{"formula": "orthorhombic LiBiSeTe", "sg": "Pmn21", "case": "(100) face, 6.7 Å thin film", "xc": "DFT (LDA)", "ionization energy [eV]": 5.10}
{"formula": "monoclinic ZrSnS2Se2", "sg": "Pm", "case": "2D slab, 1-layer slab", "xc": "DFT-r2SCAN", "remark": "doubtful", "ionization energy [eV]": 6.42}
{"formula": "BiSb3Te6", "case": "2D slab", "xc": "DFT-PBEsol", "ionization energy [eV]": 5.07}
{"formula": "theta-Al2O3", "case": "(110) face, 8.6 Å thin film", "xc": "DFT-r2SCAN", "ionization energy [eV]": 6.75}
{"formula": "GeBiSbSe4", "case": "2D slab", "xc": "DFT-HSE06", "remark": "doubtful", "ionization energy [eV]": 4.97}
{"formula": "ZrNBr", "sg": "R-3m", "case": "sheet, 3 layers", "xc": "PBE+D3(BJ)", "ionization energy [eV]": 6.12}
{"formula": "rock-salt SrS", "sg": "Fm-3m", "case": "(001) surface, 11.8 Å film", "xc": "DFT-PBEsol", "ionization energy [eV]": 4.54}
{"formula": "alpha-cristobalite-like CO2", "sg": "P41212", "case": "(100) surface, 8.2 Å film", "xc": "LAK", "ionization energy [eV]": 9.89}
{"formula": "ilmenite-type CdSnO3", "case": "(0001) face, 20.0 Å thin film", "xc": "DFT (LDA)", "ionization energy [eV]": 6.76}
{"formula": "zinc-blende SnC", "sg": "F-43m", "case": "(110) surface, 8.9 Å film, hydrogen-capped", "xc": "DFT-PBEsol", "ionization energy [eV]": 4.50}
{"formula": "rhombohedral Sn4PbS3Te2", "sg": "R3m", "case": "(11-20) face, 8.6 Å thin film", "xc": "DFT-HSE06", "ionization energy [eV]": 4.82}
{"formula": "SiO2", "case": "(001) film, about 9 Å thick, with Se for the outermost O", "xc": "HSEsol", "ionization energy [eV]": 7.24}
{"formula": "hexagonal KSrCO3F", "sg": "P-6m2", "case": "(11-20) face, 10.5 Å thin film", "xc": "DFT-PBE", "ionization energy [eV]": 5.37}
{"formula": "rhombohedral Pb5S3Se2", "sg": "R-3m", "case": "(11-20) face, 6.3 Å thin film", "xc": "DFT-r2SCAN", "ionization energy [eV]": 4.31}
{"formula": "rhombohedral Cd2I3Cl", "sg": "R-3m", "case": "2D slab, number of layers: 3", "xc": "MS2", "ionization energy [eV]": 6.54}
{"formula": "rhombohedral GeSi3", "sg": "R3m", "case": "(11-20) face, 3.9-Å-thick slab passivated with hydrogen", "xc": "DFT-PBEsol", "ionization energy [eV]": 5.02}
{"formula": "cubic MgO", "sg": "F-43m", "case": "(110) face, 16.3 Å thin film", "xc": "DFT-PBE", "ionization energy [eV]": 5.52, "measured": "MgO (Fm-3m): ionisation energy 6.7 eV (MIES)"}
{"formula": "tetragonal ZrTiO4", "sg": "I-4m2", "case": "(100) face, 7.8 Å thin film", "xc": "HSEsol", "ionization energy [eV]": 7.89}
{"formula": "orthorhombic WMoSSe3", "sg": "Pmn21", "case": "2D slab, number of layers: 3", "xc": "HSE06@PBE", "remark": "doubtful", "ionization energy [eV]": 4.63}
{"formula": "CdSiAs2", "case": "slab model of the (11-20) surface, about 8 Å thick, orientation given in the ordered crystal's axes, with bismuth in place of the outermost arsenic", "xc": "PW91", "ionization energy [eV]": 4.30}
{"formula": "zincblende ZnS", "sg": "F-43m", "case": "(110) face, 5.7 Å thin film", "xc": "r2SCAN+rVV10", "ionization energy [eV]": 6.24, "measured": "ionisation energy 7.5 eV ((110) face, photoemission)"}
{"formula": "Ge2PBr", "case": "neutral P_Br center in a sheet, 32-atom simulation cell, biaxially strained in-plane by +2%", "xc": "DFT-PBEsol", "remark": "doubtful", "ionization energy [eV]": 5.40}
{"formula": "γ-InSe", "sg": "R3m", "case": "sheet, 1 layer", "xc": "optB88-vdW", "ionization energy [eV]": 6.19}
{"formula": "InBP2", "sg": "R3m", "case": "(11-20) surface, 3.6 Å film", "xc": "DFT-PBEsol", "ionization energy [eV]": 5.40}